At the DFT-PBE level, CsLaNb2O7 (space group P4/mmm, no. 123) (uniaxial strain ∥ [100]: +2%) shows an average electron effective mass of 0.52 mₑ.
According to DFT-PBEsol, Bi2ClLaO4 (space group P4/mmm, no. 123) (shear strain of +0.75% between the [110] and [001] directions) has a frequency of the lowest Γ-point optical mode (negative values denote imaginary frequencies) of 51.04 cm-1.
According to r2SCAN+rVV10, a two-dimensional (2D) nanosheet of PtSTe3Ti (+1.5% in-plane biaxial strain) (remark: doubtful) has a workfunction of 4.5 eV.
According to PBEsol+U, ErNb (space group P-6m2) has a net magnetic moment μ of 1.5 μB/atom.
At the r2SCAN+rVV10 level, Cu3Sn (space group P63/mmc) shows a density of electronic states g(E) within roughly 0.2 eV on either side of the Fermi level of 0.241 states/eV per atom.
At the DFT-PBEsol level, RuCo2PdSi8 (space group Pmmm) shows a mean atomic volume of 14 Å3/atom.
According to MS2, MgCdZn8O10 (space group P3m1) (+2% uniaxial strain along [1-100]) has a harmonic mean of the directional hole effective masses of 0.758 mₑ.
At the DFT-PBE level, ordered SnZr0.5Ti0.5O3 (space group Pmm2, no. 25) (uniaxial strain ∥ [001]: +2%) (remark: doubtful) shows a harmonic mean of the directional hole effective masses of 0.567 mₑ.
At the PET-MAD-S 1.6+D3(BJ) (machine-learned potential) level, ordered ZnSe0.5Te0.5 (space group R3m, no. 160) shows a frequency of the lowest Γ-point optical mode (negative values denote imaginary frequencies) of 51.63 cm-1.
At the PBE+D3(BJ) level, S2Se2SnV (space group P3m1, no. 156) (biaxially strained by +0.75% in the (0001) plane) shows a density of electronic states g(E) within roughly 0.2 eV on either side of the Fermi level of 0.271 states/eV per atom, a DOS spin polarization near E_F of 80.47 %, a largest atomic spin magnetic moment of 1.150 μB, an energy relative to the unstrained structure of 0.986 meV atom⁻¹ and a direction-averaged in-plane stress σ_ip (positive for tension) of 1.067 GPa.
According to PBE+D3(BJ), NbS4Sn (space group P-6m2, no. 187) has a formation energy per atom of -0.7 eV per atom.
At the Stillinger-Weber (force field) level, wurtzite CdTe (space group P63mc) shows a frequency of the lowest Γ-point optical mode (negative values denote imaginary frequencies) of 53.36 cm-1.
At the DFT-PBE level, AgF6Ge (space group P-1, no. 2) shows a mean atomic volume of 14 Å3/atom.
When SiO2 (P42/mnm) is measured, the optical gap is 8.75 eV (single crystal, 290 K, optical absorption threshold). At the DFT-HSE06 level, SiO2 (space group P6522) shows a calculated smallest direct gap of 7.504 eV.
At the CHGNet 0.3.0 (machine-learned potential) level, N3NbTiV (space group P3m1, no. 156) (biaxially strained by +1.6% in the (11-20) plane) shows an energy relative to the unstrained structure of 6.073 meV atom⁻¹ and a direction-averaged in-plane stress σ_ip (positive for tension) of 5.940 GPa.
According to SevenNet-0 (machine-learned potential), GaIn2Lu (space group P4/mmm, no. 123) (uniaxial strain ∥ [100]: -0.8%) has a mean atomic volume of 23 Å3/atom.